At the PBE level, NaBiS2 (space group R-3m) (+2% uniaxial strain along [11-20]) shows an energy relative to the unstrained cell of 2.120 meV/atom and a uniaxial stress, positive in tension of 1.383 GPa.

At the PBEsol level, SrV2As2 (space group P-3m1) (using the SrMn2As2 cell parameters) shows a magnetic moment of 0.00 μB/atom.

At the MACE-MPA-0 (machine-learned potential) level, TlGaPAs (space group Pmm2) (+1.5% biaxial strain in (001), no Poisson relaxation) (remark: without LO-TO splitting) shows a highest zone-center phonon of 266 cm-1.

When ZrSi2 (Cmcm) is measured, the volume is 16.79 Å³/atom (diffraction). At the vdW-DF level, C49 zirconium disilicide shows a volume of 17.7 Å³/atom.

At the PBE+U level, KNiZn3F9 (space group P-6c2) shows a volume of 17.8 Å³/atom.

Experiment gives unstrained KHF2 (tetragonal, I4/mcm) a = 5.681, c = 6.824 Å. Experiment gives unstrained KHF2 (α, I4/mcm) a density of 2.37 g/cm³ (relative density). At the PBEsol level, α-potassium bifluoride (+1.5% strain applied along the [110] axis) shows a lattice constant a of 5.656 Å, a lattice constant c of 6.719 Å, a density of 2.414 g/cm³, a mean distance to the nearest neighbour of 1.546 Å, a shortest distance from H to its first shell of neighbours of 1.147 Å and a longest distance from H to its first shell of neighbours of 1.149 Å.

According to SevenNet-0 (machine-learned potential), ScBi2AlO6 (space group R3) has a lowest optical phonon at the zone centre (negative if imaginary) of 74.65 cm⁻¹.

According to PBE, ZrTa3Nb4N8 (space group P3m1) (at 3 gigapascals) has a density of states within about 0.4 eV of the Fermi level of 0.235 states/eV per atom.